First-principles data

| crystal | symmetry | method | remark | calculated band gap [eV] | lab value |
|---|---|---|---|---|---|
| orthorhombic perovskite samarium scandate | - | r²SCAN | 4f levels left out | 4.99 | SmScO3 (Pnma): band gap = 5.55 eV (film, ellipsometry) |
| C12H12Na2O14Rb2 | P-1 | HSE06 | - | 6.48 | - |